Crystal; Space group; Case; Functional; V/N [Å³/atom]; expt.
tetragonal Mg (elemental magnesium); I4/mmm, #139; -; PET-OMat-S (machine-learned potential); 22.7; Mg (P63/mmc): volume 23.24 Å³/atom (diffraction)
vacancy-ordered double perovskite cesium hexabromotellurate(IV); Fm-3m, #225; -0.75% uniaxial deformation along [001]; r²SCAN; 37.5; unstrained Cs2TeBr6 (Fm-3m): volume 35.85 Å³/atom (diffraction)